Formula	Symmetry	Method	Bulk elastic modulus [GPa]	experiment
monoclinic CuZr2N2Se2	P2/m	PBEsol	110	-
monoclinic Sr2AgTcO6	P2_1/c	r²SCAN	101	-
monoclinic LaMoN3	C2/c	r²SCAN	90	-
tetragonal Zn3Si2P2Se4	I-42d	r²SCAN	61	-
monoclinic FeRuSi2	P2_1	r²SCAN	202	-
Ti3CrC4	P63/mmc	r²SCAN	267	-
tetragonal AgCu2TaTe2S2	I-4m2	r²SCAN	33	-
orthorhombic ReN2H	Pmn2_1	r2SCAN+rVV10	164	-
monoclinic tantalum ditelluride (TaTe2)	C2/m	r2SCAN+D4	39	-
tetragonal CsMgTeBr	P-42m	r2SCAN+rVV10	14	-
monoclinic beryllium diphosphide (BeP2)	C2/c	r²SCAN	95	-
monoclinic sodium hexathiohypodiphosphate (Na4P2S6)	C2/m	r2SCAN+rVV10	26	-
tetragonal Mg2Zn3As2Te2	P-42_1m	r2SCAN+rVV10	52	-
KWO3	Cmcm	r²SCAN	117	-
RhAl2	I4/mmm	PBEsol	166	-
C15 PrPt2	-	r²SCAN	164	-
Pt2GaSi	Pmn21	r²SCAN	181	-
4H-BaRuO3	P63/mmc	r²SCAN	110	-
SnV2CS2	P-3m1	PBEsol	118	-
rhombohedral Bi17Se2	R-3m	r2SCAN+rVV10	36	-
CuAl2PN4	I-42m	r2SCAN+rVV10	222	-
cubic K3BiS3	P2_13	r2SCAN+rVV10	19	-
orthorhombic indium vanadate (InVO4)	Cmcm	r2SCAN+rVV10	88	bulk modulus 69 GPa (powder, synchrotron X-ray diffraction in a diamond-anvil cell)
MnTi4SnO12	Cmmm	r2SCAN+U	227	-
orthorhombic La2HfTe4S	Pbam	r2SCAN+rVV10	60	-
orthorhombic MgZnBe3Se3S2	Cmc2_1	r2SCAN+rVV10	76	-
monoclinic Sr3Si2O7	P2_1/c	r²SCAN	80	-
cubic Lu4NiAu3Pb4	P-43m	r²SCAN	86	-
monoclinic CaLuSi2	P2_1/m	r²SCAN	77	-
Y5InAs4	Cmcm	r²SCAN	76	-
NiPb2Bi2	P4bm	r²SCAN	48	-
BaSc2Te4	Pnma	r²SCAN	46	-